1. tetragonal SiS2 (I-42d): DFT (PBEsol) average volume per atom 22 A^3/atom [experiment: volume = 21.34 Å³/atom (diffraction)]
2. LaGaSi2 (P-3m1): r2SCAN meta-GGA average volume per atom 22 A^3/atom
3. Li2InGaSe4 (I-4, tetragonal): SOGGA11 hole conductivity effective mass (directional harmonic mean) 0.646 m₀
4. TlCl2Br (Cm), at 4.5 GPa: rVV10 (remark: without LO-TO splitting) highest Γ-point phonon frequency 249 cm⁻¹
5. MgPt2In (Cmcm, orthorhombic): r2SCAN meta-GGA formation energy from the elements -0.7 eV atom⁻¹
6. In6PBi4Sb (P3m1): PET-MAD-S 1.6 (machine-learned potential) (remark: without LO-TO splitting) highest Γ-point phonon frequency 290 cm⁻¹
7. BaCa8As6 (R-3, rhombohedral), fixed BaSr8As6 cell: DFT (PBEsol) theoretical minimum direct energy gap 0.579 eV
8. BaGe2 (R-3m): SCAN formation energy from the elements -0.5 eV atom⁻¹
9. Cs2Ag2ThS4 (C2/m, monoclinic): DFT (PBEsol) electron band mass 0.63 m₀
10. copper germanide (Pm-3m, cubic): r2SCAN+rVV10 mean density of states in a window of roughly ±0.2 eV centred on E_F 0.298 states/eV per atom, average band velocity magnitude at E_F 10.27 10⁵ m/s
11. Ca2La4Hf2ON (I4/mmm, tetragonal): DFT (PBEsol) minimum optical phonon frequency ω_min at the Γ point (imaginary modes negative) 18.14 cm⁻¹
12. BaMgZrSe4 (P4/nbm, tetragonal), +2.4% (001) biaxial strain, out-of-plane dimension fixed: HSE06 hybrid DFT (remark: without LO-TO splitting) highest Γ-point phonon frequency 333 cm⁻¹